| Crystal | Space group | Case | Method | Remark | ω_max(Γ) [cm⁻¹] | measured |
|---|---|---|---|---|---|---|
| ordered Be2Zr0.5Ti0.5 | Immm, orthorhombic | -0.5% biaxial strain in the (001) plane | DFT-HSE06 | without LO-TO splitting | 627 | - |
| PtH2Br2 | Cmmm | - | DFT (LDA) | without LO-TO splitting | 1987 | - |
| AuGeTe4 | C2/m, monoclinic | - | MACE-MPA-0 (machine-learned potential) | without LO-TO splitting | 145 | - |
| magnesium metagermanate | R32, rhombohedral | on the lattice of MgSiO3 | rigid-ion Morse (force field) | without LO-TO splitting | 922 | unstrained MgGeO3 (R-3): highest zone-centre phonon = 722 cm⁻¹ (powder, Raman and infrared spectroscopy) |
| sodium ruthenium chloride (Na2RuCl6) | R-3, rhombohedral | - | r²SCAN+rVV10 | without LO-TO splitting | 330 | - |
| Ni2AuZn3 | P4/mmm | on the lattice of Ni2AuCu3 | DFT-HSE06 | without LO-TO splitting | 252 | - |
| Mg-Zr compound Mg3Zr2 | R-3m, rhombohedral | +2% biaxial strain in the (0001) plane | EAM (force field) | without LO-TO splitting | 270 | - |
| ScPdNi4 | F-43m | -3% uniaxial strain along [110] | DFT-r2SCAN | without LO-TO splitting | 381 | - |